Within LDA (VWN), double perovskite Pb₂FeMoO₆ is found to have a calculated band gap of 0.00 eV. Within OFR2, Ge₃SiC₂ (space group No. 44) (remark: doubtful: it includes the strain energy of another functional's geometry) is found to have a formation energy of 0.83 eV per atom. InAl5As5Sb (space group Cm) was studied in DFT-r2SCAN, where its hole mass (harmonic mean over directions) equals 0.240 m_e. Co₆PtNi (space group No. 12) (ε_[100] = -2.4%, uniaxial) was studied in DFT-PBEsol, where its longest distance from Ni to its first shell of neighbours equals 2.482 Å and its mean transverse strain equals 0.808 %. Mo₂RhCo (space group No. 123) was studied in DFT-r2SCAN, where its elastic constant C13 equals 189.7 GPa, its elastic constant C33 equals 462.8 GPa, its elastic constant C44 equals 180.7 GPa, its Poisson's ratio (Hill average) equals 0.285, its longitudinal speed of sound in a polycrystal equals 6.607 km/s and its transverse speed of sound in a polycrystal equals 3.621 km/s. Within DFT-PBEsol, Ni5CoCu4Bi2 (space group Cm) is found to have a net magnetic moment of 0.22 μB per atom. La₂MnIr₃As₄ (space group No. 115) was studied in SevenNet-0 (machine-learned potential), where its bulk modulus equals 106 GPa. Experimentally, PbF2 (Pnma) has a volume of 15.91 Å³/atom (diffraction). Within DFT-PBEsol, alpha-PbF₂ is found to have a volume of 15.8 Å³ per atom.